Computed values

| Compound | Space group | System | Functional | Remark | top zone-centre optical mode [cm^-1] | experiment |
|---|---|---|---|---|---|---|
| tetragonal perovskite BTO | - | at 4 GPa | PBEsol+U | doubtful; without LO-TO splitting | 496 | BaTiO3 (P4mm) at ambient pressure: highest zone-centre phonon 515 cm⁻¹ (single crystal, Raman) |
| cubic gallium antimonide | - | - | DFT (PBE) | without LO-TO splitting | 209 | highest zone-centre phonon 226 cm⁻¹ (by Raman scattering, on a bulk sample) |
| AlCuNb2 | Pmmm | +2% biaxial strain in the (001) plane, other dimensions held | r2SCAN meta-GGA | without LO-TO splitting | 329 | - |
| YSc2Ga2N5 | I4mm | - | PET-MAD-S 1.6 (machine-learned potential) | without LO-TO splitting | 677 | - |